Calculations on thallium cadmium chromium iodide (TlCdCrI6) (P312) with sX-LDA yield a magnetic moment of 0.3 μ_B/atom.
Calculations on Zr6CrSb2 (P-62m) (-1.5% uniaxial strain along [1-100], other dimensions held) with r²SCAN yield an avg. NN distance r_NN of 2.821 angstrom, a shortest Cr nearest-neighbour distance of 2.592 angstrom and a maximum first-shell bond length around chromium of 2.629 angstrom.
With N12-SX, we obtain for K3NiO2 (P42/mnm) a magnetic moment of 0.2 μ_B/atom.
With LDA, we obtain for C10H8I2N2Pt (C2/c) (at 2 GPa) (remark: doubtful) a m_e* of 2.19 m₀.
Calculations on KPtO6I (P312) with r²SCAN (remark: doubtful) yield a m_e* of 2.68 m₀.
With PBEsol, we obtain for SrMnP (P4/nmm) (at 4.5 GPa) an atomic volume of 20 Å3/atom.
With r2SCAN+SOC, we obtain for AuCu2GaTe4 (Fmm2) a N(E) within ~0.4 eV of E_F of 0.511 states/eV per atom.
Calculations on strontium manganese niobium oxide (Sr2MnNbO6) (I4/m) with LAK yield a largest single-site spin moment (m_max) of 3.663 Bohr magnetons.
With HSE06, we obtain for Cr2Cu2SbS6 (C2/m) (spins 120° spiral) a largest single-site spin moment (m_max) of 2.914 Bohr magnetons.
Calculations on Sr3Au2Sn3Pb intermetallic (P-1) (P1 order with 0% unlike pairs) with PBEsol yield a ρ_calc of 7.969 g/cc, an avg. NN distance r_NN of 2.930 angstrom, a cell parameter a of 6.261 angstrom, a unit cell dimension b of 9.335 angstrom and a lattice parameter c of 9.889 angstrom.
With SevenNet-0 (machine-learned potential), we obtain for lanthanum bismuth aluminum oxide (LaBiAl2O6) (P4/mmm) (remark: without LO-TO splitting) a highest Γ-point phonon frequency of 680 cm-1.
With PET-MAD-S 1.6 (machine-learned potential), we obtain for hafnium titanium nitride (Hf2TiN) (Cmmm) a heat of formation of -0.9 eV atom⁻¹.
Calculations on CuAgAl2S3Te (Cm) with HSE06 yield a calculated energy gap of 2.0 eV.
Calculations on tin mercury zinc sulfide (SnHgZn2S4) (I-42m) (-3% biaxial strain in the (001) plane, other dimensions held) with HSE06 yield a calculated lowest direct bandgap of 2.197 eV, a hole eff. mass (directional harmonic avg.) of 1.380 m₀, a strain energy E_s of 17.74 meV per atom and a mean biaxial stress (tension positive) of -3.984 GPa.
With LDA, we obtain for ZrSn2PtSe8 (P2/m) (remark: doubtful: it includes the strain energy of another functional's geometry) a heat of formation of -0.5 eV atom⁻¹.
Calculations on CBr2OS (P21/c) (on the lattice of CCl2OS) with HSE06+D3(BJ) yield a compression modulus of 15 GPa.
With HSE06, we obtain for HfAu4 intermetallic (I4/mmm) (on the lattice of NbAu4) a calculated energy gap of 0.0 eV.
With r²SCAN, we obtain for ordered Cd0.25Hg0.75S (R3m) (-1.2% uniaxial strain along [11-20]) an atomic volume of 26 Å3/atom.
With BEEF-vdW, we obtain for RbHSe (P2_1/m) a heat of formation of -0.7 eV atom⁻¹.
Calculations on cadmium selenide (CdSe) (R3m) with SevenNet-0 (machine-learned potential) yield an atomic volume of 30 Å3/atom. When CdSe (P63mc) is measured, the volume is 28.05 Å³/atom (diffraction).
With HSEsol, we obtain for beta-YbBO3 (remark: 4f levels left out) a calculated energy gap of 7.0 eV.
With HSE06, we obtain for Pt6Mn5Fe intermetallic (C2/m) (remark: doubtful) a heat of formation of -0.6 eV atom⁻¹.
With PBEsol, we obtain for La4SnPTe2 (P2/m) a heat of formation of -1.4 eV atom⁻¹.
Calculations on copper bismuth oxide (CuBiO2) (P2_1/m) with r²SCAN yield an avg. NN distance r_NN of 1.913 angstrom, a cell parameter a of 6.076 angstrom, a unit cell dimension b of 3.577 angstrom, a lattice parameter c of 6.682 angstrom and a β (conventional cell) of 117.0 degrees.